## TaZnCsTe₄ (space group I4̄)
r2SCAN results
mean atomic volume: 39.0 Å³/atom

## SrBaNCl (space group R3m)
r²SCAN+rVV10 results
mean atomic volume: 24.8 Å³/atom

## GaPt₃ (space group P4/mbm)
r2SCAN results
mean atomic volume: 15.1 Å³/atom
measured: volume = 14.76 Å³/atom (diffraction)

## Tl2MgBr2Cl2 (space group I4/mmm)
r²SCAN+rVV10 results
mean atomic volume: 28.6 Å³/atom